DFT results

compound & symmetry & system & functional & remark & result & observed \\
\hline
cubic PbCsBr$_3$ & - & - & PBEsol0 & - & calculated band gap 2.6 eV & - \\
layered hexagonal AlN & - & neutral V$_{\mathrm{N}}$ defect, 48-atom cell & PBE & - & net spin moment of the cell 1 μB; largest spin moment on one atom 0.029 μB & - \\
IrRhO$_4$ & Cmmm, No. 65 & (010) slab, 9.5 Å film & PBEsol & - & work function 6.2 eV & - \\
TaWTiC$_3$ & Imm2, No. 44 & neutral V$_{\mathrm{W}}$ defect, 30-atom cell & PBEsol & - & mean outward shift of the defect site's first shell of neighbours 0.048 Å; largest shift of a host atom 0.113 Å & - \\
NbTiGe$_4$ & F222, No. 22 & (110) slab, 6.5 Å film & r2SCAN & - & density of states within about 0.2 eV of the Fermi level 0.447 states/eV per atom & - \\
CuGa5Se8 & P-42m & neutral Ga vacancy (site 2 of 2), 28-atom cell, from the pure elements & PBEsol & - & defect formation energy 2.7 eV & - \\
GaSc$_5$YN$_7$ & Cm, No. 8 & S$_{\mathrm{N}}$ defect (next to 6 Sc), 14.3% S & PBEsol & - & lattice constant a 10.80 Å; lattice constant b 3.233 Å; lattice constant c 9.864 Å; mean distance from the doped site to its 6 nearest neighbours 2.489 Å; change in volume per atom 6.717 % & - \\
S-phase Al$_2$CuMg & - & - & WC & - & density of states within about 0.2 eV of the Fermi level 0.276 states/eV per atom & - \\
CdI2-type PdTe$_2$ & - & - & SevenNet-0 (machine-learned potential) & - & volume 26 Å³ per atom & volume 23.90 Å³/atom (113 K, diffraction) \\
CrGe$_2$Se$_2$S & Immm, No. 71 & - & PET-OMat-S (machine-learned potential) & - & highest zone-centre vibration of the computed cell 204.5 cm⁻¹ & - \\
C54 TiGe$_2$ & - & (010) slab, 8.5 Å film & r2SCAN & - & work function 4.5 eV & - \\
SnTi$_2$N$_3$Br & P4/mmm, No. 123 & - & PET-OMat-S (machine-learned potential) & - & elastic constant C44 42.05 GPa & - \\
theta-Al$_2$O$_3$ & - & (100) slab, 17.4 Å film & WC & doubtful: it includes the strain energy of another functional's geometry & surface energy 1.0 J/m² & Al2O3 (phase not stated): mean surface energy 0.905 J/m² (polycrystal) \\
Co$_6$Fe & R$\bar{3}$m, No. 166 & - & PBEsol & - & energy of formation 0.0 eV per atom & - \\
PdPt2Co3O6 & C2/m & (010) surface, 8.4 Å film & PBEsol & - & surface energy 1.8 J/m² & - \\
zinc-blende InSb & F-43m & - & SevenNet-0 (machine-learned potential) & - & volume 37 Å³ per atom & volume 33.98 Å³/atom (diffraction) \\
NbSSe & - & 2D slab & PBEsol & - & lattice constant a 3.358 Å; height between the outermost atoms 3.226 Å & - \\
FeCo2Se4 & C2/m & - & PBE & - & shortest distance between two atoms 2.347 Å & - \\
MoSi$_5$C$_6$ & Cm, No. 8 & P$_{\mathrm{C}}$ defect (site 6 of 6), 1 in 18 & PET-OMAD-S (machine-learned potential) & - & substitution energy 0.1 eV & - \\
SnZrTe$_4$ & P2/m, No. 10 & 2D slab, 1 layer & PBE+D3(BJ) & - & cleavage energy 0.5 J/m² & - \\
TiYSi & P4/nmm, No. 129 & neutral V$_{\mathrm{Si}}$ defect, 24-atom cell, from the pure elements & MACE-MPA-0 (machine-learned potential) & - & defect formation energy 3.3 eV & - \\
ordered AlSb$_{0.75}$P$_{0.25}$ & P$\bar{4}$3m, No. 215 & neutral Sb$_{\mathrm{i}}$ defect, 32-atom cell, from the pure elements & LAK & doubtful: it includes the strain energy of another functional's geometry & defect formation energy 4.1 eV & - \\
Pt$_7$PdGe$_4$Si$_4$ & Cm, No. 8 & - & LDA & - & mean distance from Pd to its 10 nearest neighbours 2.668 Å; mean distance from Pt to its 10 nearest neighbours 2.685 Å & - \\
MoTaN$_2$ & - & thin (10$\bar{1}$0)-oriented layer, about 8 Å thick, with As for the outermost N & PBE & - & density of states within about 0.2 eV of the Fermi level 0.582 states/eV per atom & - \\
SnSrO$_3$ & Imma, No. 74 & Cl$_{\mathrm{O}}$ defect (3-fold site), 1 in 24 & PBEsol & - & calculated widest gap near the Fermi level 1.421 eV; calculated gap between filled and empty levels 0.000 eV & undoped SnSrO3 (Pnma): band gap 4.16 eV \\
ordered In$_{0.5}$Ga$_{0.5}$Se & R3m, No. 160 & - & PBE+D3(BJ) & - & volume 27 Å³ per atom & - \\
TiZrHfN$_3$ & P3m1, No. 156 & neutral V$_{\mathrm{Ti}}$ defect, 24-atom cell, from the pure elements & r2SCAN & - & defect formation energy 2.9 eV & - \\
L10 FePt & P4/mmm & - & MACE-MPA-0 (machine-learned potential) & - & volume 14 Å³ per atom & volume 13.70 Å³/atom (diffraction) \\
Co$_2$NiSi$_6$ & P$\bar{3}$m1, No. 164 & (11$\bar{2}$0) slab, 3.8 Å film & SevenNet-l3i5 (machine-learned potential) & - & surface energy 1.6 J/m² & - \\
SiGe2C5 & I-42m & - & GFN1-xTB (tight binding) & - & calculated band gap 2.1 eV & - \\
Li2TaNbO6 & R3 & - & PBE & - & density 5.868 g/cm³; mean distance to the nearest neighbour 1.938 Å; lattice constant a 5.190 Å; lattice constant c 13.96 Å; mean distance from Ta to its 6 nearest neighbours 2.012 Å; mean distance from Nb to its 6 nearest neighbours 2.014 Å & - \\
BiInSr$_4$ & P4mm, No. 99 & - & r2SCAN & - & lattice constant a 5.269 Å; lattice constant c 8.872 Å; density 4.545 g/cm³; mean distance to the nearest neighbour 3.389 Å; mean distance from Sr to its 12 nearest neighbours 3.930 Å & - \\